Computed values

r2SCAN+rVV10 gives TaSe3 (P21/m) an elongation of the equilibrium shape of 2.76, a flatness of the equilibrium shape of 1.662, a share of the equilibrium shape on its main form of face of 36 %, a mean surface energy of the equilibrium shape of 0.34 J/m², a formation energy of a 5 nm particle of -0.687 eV per atom and a sphericity of the equilibrium shape of 0.74.
r2SCAN meta-GGA gives Rh2 Sc1 Sn2 (No. 59) a root-mean-square Fermi velocity of 5.95 10⁵ m/s, a plasma frequency along a of 4.05 eV, a plasma frequency along b of 4.50 eV and a plasma frequency along c of 2.59 eV.
r2SCAN+rVV10 predicts that the (001) surface of CaSn2F6 (P-1) has a surface energy of 0.18 J/m².
r2SCAN meta-GGA gives the (010) face of Bi1 Zr1 (No. 63) (remark: on (010), with the saddle 0.61 eV below the gas) a barrier to splitting gaseous NH3 in r2SCAN of 0.00 eV.
r2SCAN+rVV10 predicts that the (110) face of inverse perovskite Yb₃SnO has a work function of 3.55 eV.
r2SCAN for the defects, against the other code's G0W0 band edges predicts that inverse spinel Zn₂SnO₄ (No. 91) has a p-type doping limit above G0W0's valence-band top of 2.10 eV and a n-type doping limit below G0W0's conduction-band bottom of -0.71 eV.
r2SCAN+rVV10 gives GdLuI6 (R3) a bulk modulus of 12 GPa.
r2SCAN meta-GGA predicts that Cr2 O7 Y2 (No. 227) has a largest atomic moment of 1.73 μB, a magnetisation of 0.38 T and a lead of parallel spins over the best other order of 22 meV per magnetic atom.
r2SCANh gives Ba8 Ge1 O24 Zn15 (No. 42) a calculated band gap with spin-orbit coupling of 1.91 eV, a density of 6.55 g/cm³ and an energy above competing phases of 98 meV/atom.
r2SCAN meta-GGA predicts that MnCo2Sn3 (Cmmm) has a volume of 17.9 Å³ per atom.
r2SCAN+U gives Ba1 O6 V1 W1 (No. 15) (remark: the magnetic order is undecided) a magnetic moment of 0.11 μB per atom.
an optimally tuned hybrid (PBE-based) gives Ag2 S4 Sn1 Sr1 (No. 23) a tuned share of exact exchange at short range of 27.9 % and a spread of the Wannier function that it's tuned on of 2.17 Å².
r2SCAN meta-GGA predicts that SmNi2Sb2 (P4/nmm) has a volume of 19.5 Å³ per atom.
r2SCAN meta-GGA gives La15 N1 Ni20 O10 P20 (No. 87) (non-spin-polarized) a density of 6.32 g/cm³, a cohesive energy of 5.52 eV/atom and a states at Fermi level of 0.367 per eV per atom.
r2SCAN meta-GGA predicts that Bi2 O10 Se3 (No. 15) has a volume of 15.0 Å³ per atom. Experiment gives Bi2 O10 Se3 (C2/c) a volume of 14.59 Å³/atom (173 K, diffraction).
DFT (PBEsol) gives the (001) face of Al2 B1 Ca1 Ru2 (No. 123) a work function of 2.72 eV.
DFT (PBEsol) predicts that C2 Hf3 N1 (No. 164) has a volume of 12.0 Å³ per atom.
r2SCANh predicts that Bi24 Ga7 In1 O48 (No. 8) has a calculated band gap with spin-orbit coupling of 3.05 eV and a density of 8.52 g/cm³.
r2SCAN+rVV10 gives the (010) face of Ag4 Al2 Zn3 (No. 2) a work function of 4.38 eV.
r2SCAN meta-GGA gives AgCr(SO4)2 (C2/m) a formation energy of -1.51 eV per atom.
r2SCAN meta-GGA predicts that antifluorite Mg₂Ge has an energy of the cheapest swap of two unlike atoms of 4.65 eV.
r2SCAN meta-GGA gives orthorhombic YF₃ (No. 62) a density of 5.06 g/cm³, an energy above competing phases of -1051 meV/atom and a cohesive energy of 6.18 eV/atom. Experiment gives it a density of 5.069 g/cm³ (orthorhombic YF3 type, X-ray density, X-ray diffraction) and a cohesive energy of 6.14 eV per atom (heats of formation).
r2SCAN, against HSE06's band edges predicts that the Be_Al defect in Al2 C1 S1 (No. 122) has a defect's deepest level, from the nearer band edge of 0.71 eV, a defect's acceptor level, above the valence-band top of 0.71 eV, a defect's classical barrier to capture of 0.84 eV and a peak energy of the acceptor's emission of 1.31 eV.
the study of a defect (r2SCAN, against HSE06's band edges) predicts that interstitial Ni in AgCuHgSnSe4 (I-4) has a defect's formation energy in mid-gap, under the growth that favours it of 0.80 eV and an interstitial's formation energy in mid-gap, from its element of 0.50 eV.